Q: What does rigid-ion Morse (force field) give for monoclinic ordered Ge0.25Si0.75O2 (P2/m) (-2.4% uniaxial strain along [100])?
A: The volume is 8.5 Å³/atom.

Q: What does PET-OMat-S (machine-learned potential) give for Ni3N (P6322) (-2% biaxial strain in the (0001) plane)?
A: The volume is 9.7 Å³/atom.

Task: estimate the MACE-MPA-0 (machine-learned potential) result for tetragonal Hf2TiCN2 (I4mm).
Answer: volume 11.3 Å³/atom

Task: estimate the PBE result for KBa4Sb3O (I4/mcm) (-1% uniaxial strain along [001]).
Answer: volume 37.3 Å³/atom

Q: What does PBEsol give for Cd2Os2O7 (Fd-3m) (-3% uniaxial strain along [111])?
A: The volume is 11.9 Å³/atom.

Q: What does CHGNet 0.3.0 (machine-learned potential) give for 6H-SiC?
A: The volume is 10.5 Å³/atom.
Experimentally, it has a volume of 10.36 Å³/atom (6-layer polytype, diffraction).

Task: estimate the GFN1-xTB (tight binding) result for monoclinic cobalt platinum nickel silicide CoPtNi2Si4 (P21/m) (remark: doubtful: it relaxed to a cell whose proportions differ from the given one's by over 8%).
Answer: volume 14.0 Å³/atom

Task: estimate the SCAN result for tetragonal ordered In0.5Ga0.25Al0.25As (P-4m2).
Answer: volume 25.3 Å³/atom